Simulation summary

We ran PET-MAD-S 1.6 (machine-learned potential) on In$_{2}$Pd$_{2}$AgNi (P3m1) ((11$\bar{2}$0)-plane biaxial strain: +2%, cell clamped out of plane) and found that its energy relative to the unstrained cell is 10.40 meV/atom and its mean in-plane stress, positive in tension is 4.855 GPa. We ran r2SCAN+SOC on antiperovskite Cu4N (Pm-3m) and found that its calculated band gap is 0.00 eV. We ran OFR2 on CrNb2AlC3 (R3m) and found that its density of states within about 0.2 eV of the Fermi level is 0.426 states/eV per atom. We ran r2SCAN+rVV10 on β-PbO (Pbcm) ([010] axis strained by +2%, remaining dimensions unchanged) and found that its mean distance to the nearest neighbour is 2.234 Å, its shortest distance from O to its first shell of neighbours is 2.234 Å and its longest distance from O to its first shell of neighbours is 2.472 Å. We ran PET-OMat-S (machine-learned potential) on GaPd$_{6}$Ba$_{2}$As (R$\bar{3}$m) and found that its shear modulus (Hill average) is 20.31 GPa, its Young's modulus (Hill average) is 56.02 GPa, its elastic constant C11 is 120.0 GPa, its elastic constant C12 is 65.15 GPa, its elastic constant C13 is 59.12 GPa and its elastic constant C33 is 96.03 GPa. We ran DFT (LDA) on C18H10Cl2O2S2 (P-1) (+1.5% uniaxial strain along [100], other dimensions held) and found that its calculated smallest direct gap is 1.289 eV. Experiment gives unstrained C18H10Cl2O2S2 (P-1) an optical gap of 2.08 eV (295 K, optical spectroscopy). We ran WC on Zn$_{5}$CdS$_{6}$ (R3) (under uniaxial strain of +4.5% in the [11$\bar{2}$0] direction) and found that its hole mass (harmonic mean over directions) is 0.427 m_e. When Cr3Pt12Al (P4/mmm) is calculated with DFT (PBEsol), the volume is 14.4 Å³/atom. When FeRbF$_{6}$ (R$\bar{3}$m) (UUD spin structure) is calculated with r2SCANh, the largest spin moment on one atom is 2.674 μB and the energy relative to the parallel start is -0.589 meV per Fe atom. When RuO$_{2}$ (C2/m) is calculated with DFT (PBEsol), the density of states within about 0.2 eV of the Fermi level is 0.535 states/eV per atom. When PbIn$_{3}$Ru$_{2}$ (Pmma) is calculated with hybrid DFT (HSE06), the density of states within about 0.4 eV of the Fermi level is 0.441 states/eV per atom. When HgBeSi$_{2}$As$_{4}$ (I$\bar{4}$) is calculated with DFT (LDA) (remark: doubtful: it includes the strain energy of another functional's geometry), the energy of formation is -0.08 eV/atom.